CsNa2BiBr6 (R3, No. 146) / WC / volume per atom: 35.3 Å^3/atom
Ga4Sn (C2/m, No. 12) / BLYP / volume per atom: 25.1 Å^3/atom
Zr4Ta (P-1, No. 2) / DFT (r2SCAN) / volume per atom: 22.1 Å^3/atom
ordered Cd0.25Zn0.5Hg0.25S0.25Te0.75 (Amm2, No. 38) / hybrid DFT (HSE06) / volume per atom: 29.5 Å^3/atom
HfZr2S2Se4 (P3m1), at 1.5 GPa / MACE-MPA-0+D3(BJ) (machine-learned potential) / volume per atom: 22.6 Å^3/atom
Na2LiAg3C6 (R32, No. 155) / vdW-DF2 / volume per atom: 20.7 Å^3/atom
Ca2Pd4SiGeBi2 (Amm2) / DFT (r2SCAN) / volume per atom: 21.5 Å^3/atom
RuCu2Ag (F-43m, No. 216) / DFT (PBEsol) / volume per atom: 13.6 Å^3/atom
RbSrCO3F (P-6m2, No. 187), (10-10) plane strained biaxially by +2% / DFT-LDA / volume per atom: 15.9 Å^3/atom; vs experimental value: unstrained RbSrCO3F (P-6m2): volume 16.65 Å³/atom (293 K, diffraction)
titanium monoboride (TiB) (Cmcm, No. 63) / rSCAN / volume per atom: 10.6 Å^3/atom; vs experimental value: TiB (Pnma): volume 10.67 Å³/atom (diffraction)
Sc4PSe3 (Pm-3m), +2% biaxial strain in the (111) plane / DFT (r2SCAN) / volume per atom: 20.3 Å^3/atom
Rb2LiBi (Cmcm), -2% biaxial strain in the (001) plane / hybrid DFT (HSE06) / volume per atom: 40.6 Å^3/atom